First-principles data

Q: What does TPSS give for Pt₂MnGa in Fm-3m (on the lattice of Ni2MnGa)?
A: The electronic density of states near the Fermi level (within about 0.2 eV) is 0.551 states/eV per atom, the average band velocity magnitude at E_F is 4.928 10⁵ m/s, the spin polarization ratio near the Fermi energy is -31.14 % and the largest single-site spin moment (m_max) is 3.356 μ_B.

Q: What does DFT-LDA give for AgRu in R-3m?
A: The electronic density of states near the Fermi level (within about 0.2 eV) is 1.286 states/eV per atom and the average band velocity magnitude at E_F is 3.758 10⁵ m/s.

Task: estimate the DFT (PBEsol) result for Ag5Sn2 in P-1 (+0.8% biaxial strain in the (010) plane).
Answer: electronic density of states near the Fermi level (within about 0.2 eV) 0.320 states/eV per atom, ΔE vs. the undeformed cell 0.676 meV per atom and average in-plane stress (tensile positive) 0.721 GPa

Q: What does vdW-DF3-opt1 give for Ge₃Sn₅ in Fmm2?
A: The electronic density of states near the Fermi level (within about 0.2 eV) is 0.092 states/eV per atom.

Task: estimate the DFT-LDA result for MgTaCo2 in Fm-3m (on the lattice of MgZrCo2).
Answer: electronic density of states near the Fermi level (within about 0.2 eV) 0.800 states/eV per atom, average band velocity magnitude at E_F 2.854 10⁵ m/s, spin polarization ratio near the Fermi energy 21.13 % and largest single-site spin moment (m_max) 0.382 μ_B

Task: estimate the DFT-LDA result for Pd₇Au in Fm-3m.
Answer: electronic density of states near the Fermi level (within about 0.2 eV) 1.929 states/eV per atom

Q: What does WC give for Pb₃SiSe in Imma?
A: The electronic density of states near the Fermi level (within about 0.2 eV) is 0.378 states/eV per atom.

Q: What does vdW-DF2 give for oxygen in I4/mmm (at 6 GPa)?
A: The electronic density of states near the Fermi level (within about 0.2 eV) is 0.428 states/eV per atom and the average band velocity magnitude at E_F is 5.084 10⁵ m/s.

Q: What does DFT (r2SCAN) give for CoSn in Pm-3m?
A: The electronic density of states near the Fermi level (within about 0.2 eV) is 0.297 states/eV per atom, the average band velocity magnitude at E_F is 6.458 10⁵ m/s, the spin polarization ratio near the Fermi energy is 40.91 % and the largest single-site spin moment (m_max) is 1.090 μ_B.

Task: estimate the DFT (r2SCAN) result for Pd₂NiSn in P4/nmm.
Answer: electronic density of states near the Fermi level (within about 0.2 eV) 0.406 states/eV per atom, Voigt–Reuss–Hill shear modulus 45.41 GPa, Hill Young's modulus E_H 125.2 GPa, elastic constant C11 220.4 GPa, elastic constant C12 137.6 GPa and elastic constant C13 159.3 GPa

Q: What does BLYP give for yttrium diselenide in P4₂/mnm?
A: The electronic density of states near the Fermi level (within about 0.2 eV) is 1.264 states/eV per atom.

Q: What does rVV10 give for RuPd₃Co₂Si₃ in Amm2?
A: The electronic density of states near the Fermi level (within about 0.2 eV) is 0.799 states/eV per atom, the spin polarization ratio near the Fermi energy is -38.92 % and the largest single-site spin moment (m_max) is 0.906 μ_B.

Q: What does DFT (PBEsol) give for BaYCu₂Ga₂ in P-3m1 (+2.4% uniaxial strain along [1-100])?
A: The electronic density of states near the Fermi level (within about 0.2 eV) is 0.684 states/eV per atom, the ΔE vs. the undeformed cell is 2.372 meV per atom and the stress along the uniaxial loading direction (positive for tension) is 1.646 GPa.

Q: What does LDA (VWN) give for Li4Zn3 in P6/mmm?
A: The electronic density of states near the Fermi level (within about 0.2 eV) is 0.344 states/eV per atom.

Q: What does DFT-LDA give for SnMoS₂Se₂ in Pm (at 4 GPa)?
A: The electronic density of states near the Fermi level (within about 0.2 eV) is 0.399 states/eV per atom.

Task: estimate the hybrid DFT (HSE06) result for Co2B in I4/mcm.
Answer: electronic density of states near the Fermi level (within about 0.2 eV) 0.236 states/eV per atom, spin polarization ratio near the Fermi energy -15.93 % and largest single-site spin moment (m_max) 1.675 μ_B
Experimentally, it has an ordered moment of 0.764 μB (for Co, saturation magnetization).